{"compound": "beta-Li3N", "measured": "Li3N (alpha, hexagonal, P6/mmm): Debye temperature = 670 K (single crystal, calorimetric, heat-pulse relaxation calorimetry)", "method": "PET-OMAD-S (machine-learned potential)", "elastic constant C44 [GPa]": 48.11, "Poisson's ratio (Hill average)": 0.207, "longitudinal speed of sound in a polycrystal [km/s]": 8.987, "transverse speed of sound in a polycrystal [km/s]": 5.464, "elastic Debye temperature [K]": 883.4}
{"compound": "ZnSiN2", "space_group": "P3m1, No. 156", "method": "PET-OMAD-S (machine-learned potential)", "elastic constant C44 [GPa]": 74.24, "Poisson's ratio (Hill average)": 0.277, "longitudinal speed of sound in a polycrystal [km/s]": 8.007, "transverse speed of sound in a polycrystal [km/s]": 4.447, "elastic Debye temperature [K]": 674.2}
{"compound": "CaTiO3", "space_group": "R-3, No. 148", "measured": "CaTiO3 (Pnma): Debye temperature = 750 K (calorimetric, from low-temperature heat capacity); CaTiO3 (perovskite, Pnma): Poisson's ratio = 0.25, longitudinal speed of sound = 8.84 km/s (isotropic aggregate), transverse speed of sound = 5.07 km/s (isotropic aggregate value)", "method": "PET-OMAD-S (machine-learned potential)", "elastic constant C44 [GPa]": 58.14, "Poisson's ratio (Hill average)": 0.310, "longitudinal speed of sound in a polycrystal [km/s]": 7.700, "transverse speed of sound in a polycrystal [km/s]": 4.040, "elastic Debye temperature [K]": 588.9}
{"compound": "AlB2-type TiB2", "space_group": "P6/mmm, No. 191", "measured": "C44 = 260 GPa (single crystal, dynamic resonance), Poisson's ratio = 0.1063, longitudinal speed of sound = 10.9 km/s (ceramic, density 4.48 g/cm3), transverse speed of sound = 7300 m/s (ceramic, about 1% porous, ultrasonic), Debye temperature = 1024 K", "method": "PET-OMAD-S (machine-learned potential)", "elastic constant C44 [GPa]": 238.9, "Poisson's ratio (Hill average)": 0.118, "longitudinal speed of sound in a polycrystal [km/s]": 11.17, "transverse speed of sound in a polycrystal [km/s]": 7.354, "elastic Debye temperature [K]": 1180}
{"compound": "NbTa2C3", "space_group": "P-3m1, No. 164", "method": "PET-OMat-S (machine-learned potential)", "elastic constant C44 [GPa]": 210.8, "Poisson's ratio (Hill average)": 0.260, "longitudinal speed of sound in a polycrystal [km/s]": 6.679, "transverse speed of sound in a polycrystal [km/s]": 3.804, "elastic Debye temperature [K]": 561.0}
{"compound": "In", "space_group": "I4/mmm", "measured": "C44 = 6.6 GPa (tetragonal)", "method": "GGA-PBEsol", "elastic constant C44 [GPa]": 12.32}
{"compound": "RbN2", "space_group": "I4/mmm, No. 139", "system": "using the RbO2 cell parameters", "method": "GGA-PBEsol", "elastic constant C44 [GPa]": 4.44, "Drude plasma energy (mean over directions) [eV]": 3.780, "Drude plasma energy (in the basal plane) [eV]": 3.305, "Drude plasma energy (along c) [eV]": 4.586, "resistivity times mean free path, ρλ (mean over directions) [10⁻¹⁶ Ω m²]": 15.42, "resistivity times mean free path, ρλ (in the basal plane) [10⁻¹⁶ Ω m²]": 20.18}
{"compound": "trigonal LiNbO3", "system": "under 4 GPa", "measured": "LiNbO3 (R3c) at ambient pressure: transverse speed of sound = 3600 m/s (single crystal, quasi-shear wave, about 5 deg from Z axis in Y-Z plane), Debye temperature = 503 K; LiNbO3 (trigonal, R3c) at ambient pressure: C44 = 60 GPa (298 K), Poisson's ratio = 0.258 (single crystal, 293 K, Hill average of single-crystal constants, adiabatic, resonance), longitudinal speed of sound = 6.617 km/s (single crystal, 293 K, Hill average of single-crystal constants, adiabatic, resonance)", "method": "PET-OMAD-S (machine-learned potential)", "elastic constant C44 [GPa]": 67.74, "Poisson's ratio (Hill average)": 0.264, "longitudinal speed of sound in a polycrystal [km/s]": 6.816, "transverse speed of sound in a polycrystal [km/s]": 3.859, "elastic Debye temperature [K]": 589.7}